First-principles data

MoPt₂ [#71] was studied in DFT (r2SCAN), where its E_f equals -0.39 eV/atom.
Within r2SCAN's bands fitted to HSE06's (with spin-orbit coupling), cinnabar HgTe (temperature: 300, bands: hse06, carriers: holes, doping: 19) is found to have a HSE06 band gap of the underlying bands, including spin–orbit coupling of 0.89 eV.
MgRh₂TiO₆ [#146] was studied in r2SCAN+U, where its density ρ equals 5.99 g cm⁻³ and its E_compound − E_competing phases equals 12 meV per atom.
PrNiSbO6 [P312] was studied in DFT (r2SCAN), where its density ρ equals 6.02 g cm⁻³ and its E_compound − E_competing phases equals 0 meV per atom.
Zr₃TaC₄ [#65] was studied in DFT (r2SCAN), where its shear modulus G equals 197 GPa and its Young's modulus of elasticity equals 471 GPa.
Within r2SCAN+rVV10, Ba6SrBi3F8 [P4mm] is found to have an optical transmission window width above the lowest-energy plasmon of 1.39 eV, a hyperbolic window width ΔE of 1.79 eV, a chroma of 52, a L* of 52, a red–green coordinate a* of 45 and a CIELAB b* of 26.
RaBaCe2As4 [Imma] (temperature: 600, bands: hse06, carriers: holes, doping: 19) was studied in perturbation theory (r2SCAN), where its high-frequency dielectric constant used as input to AMSET equals 14.2.
Within Boltzmann equation in the hybrid HSE06, Cu₃GeTa₂NbO₁₁ [#15] is found to have a proportion of κ_lat carried by interband phonon tunnelling at room temperature in HSE06 of 30 %, a κph anisotropy ratio (max/min, 300 K, HSE06-BTE) of 1.26, a lowest directional lattice thermal conductivity at room temperature from the Boltzmann transport equation with HSE06 of 2.32 W/(m·K), a HSE06 average phonon linewidth-to-frequency ratio at room temperature of 3.1 % and a direction-averaged lattice thermal conductivity κ_lat at room temperature from the HSE06 phonon BTE of 2.54 W/(m·K).
Within DFT (r2SCAN), MgAl4 [I4/mmm] is found to have a root-mean-square Fermi speed ⟨v_F²⟩^(1/2) of 13.06 10⁵ m/s, an a-axis plasma energy ħω_p of 9.96 eV, a b-axis plasma energy ħω_p of 9.96 eV and a plasma frequency along the c axis of 8.71 eV.
Within HSE06+D3, SiN [P63/mmc] is found to have an E_f of -0.83 eV/atom.
Within DFT (r2SCAN), ScZr2B4C [P63/mmc] is found to have a net magnetic moment μ of 0.00 μB per atom.
Within hybrid DFT (HSE06), InGa2N3 [Cmc21] is found to have a computed Eg^dir of 2.21 eV.
w-AlN was studied in DFT (r2SCAN), where its average volume per atom equals 10.4 Å^3/atom. In experiments on AlN (P63mc), the volume is 10.43 Å³/atom (diffraction).
Within hybrid DFT (HSE06), CaIn₄Te₃ [#140] is found to have a density ρ of 5.95 g cm⁻³ and an E_compound − E_competing phases of 100 meV per atom.
Within hybrid DFT (HSE06), CaSiTeO₆ [#149] (temperature: 300) is found to have a highest principal lattice thermal conductivity at room temperature from the Peierls–Boltzmann equation with the HSE06 hybrid functional of 17.60 W/(m·K), a mean lattice contribution to the thermal conductivity at room temperature with all elements monoisotopic (Boltzmann equation, HSE06) of 14.03 W/(m·K), a HSE06-BTE ratio of four-phonon to total scattering for heat-conducting modes at room temperature of 3.5 %, a κ-weighted median phonon MFP (HSE06, BTE, 300 K) of 44.1 nm, an aa component of the lattice thermal conductivity tensor at room temperature (phonon Boltzmann equation, DFT-HSE06) of 17.60 W/(m·K) and a HSE06-BTE κl ∥ b at room temperature of 17.60 W/(m·K).
FeO [#225] (temperature: 300) was studied in PET-OMat, anharmonic (SCPH), on a structure that the potential relaxed and DFT didn't, where its lowest static mode wavenumber in the superlattice at room temperature from SCPH using a machine-learned force field equals 52 cm⁻¹, its static ω of the softest cell-doubling phonon (T = 300 K, SCPH, ML potential) equals 99 cm⁻¹, its lowest static optical phonon frequency at Γ, if that mode is polar (SCPH, ML potential, 300 K) equals 280 cm⁻¹, its σ^A (300 K, SCPH, MLIP, incl. zero-point motion) equals 0.45, its vibrational free energy F_vib at room temperature (SCPH, ML potential) equals 9.9 meV per atom and its minimum T with no imaginary phonon modes (SCPH + MLIP) equals 90 K.